Computed values

compound & space group & functional & result & observed \\
\hline
wurtz-stannite CdAg$_{2}$GeS$_{4}$ & - & HSE06 & theoretical minimum direct energy gap 1.76 eV & CdAg2GeS4 (Pna21): band gap = 2.32 eV (UV/vis/NIR diffuse reflectance) \\
Gd2Hf2O7 & Fd-3m & r2SCAN & largest atom-resolved magnetic moment 6.86 μB; J$_{s}$ 0.00 T; FM stabilisation energy against the most favourable competing order -2 meV per magnetic atom & - \\
monoclinic Zn(N$_{3}$)$_{2}$ (zinc diazide) & C2, No. 5 & r2SCANh & theoretical electronic band gap 4.8 eV & - \\
defect chalcopyrite mercury selenogallate & - & a model fitted to full electron-phonon transport (PBEsol, on bands fitted to HSE06's) & highest direction-averaged electron power factor (PF), modelled by a fit to full matrix elements 6.0 μW/(cm K²) & - \\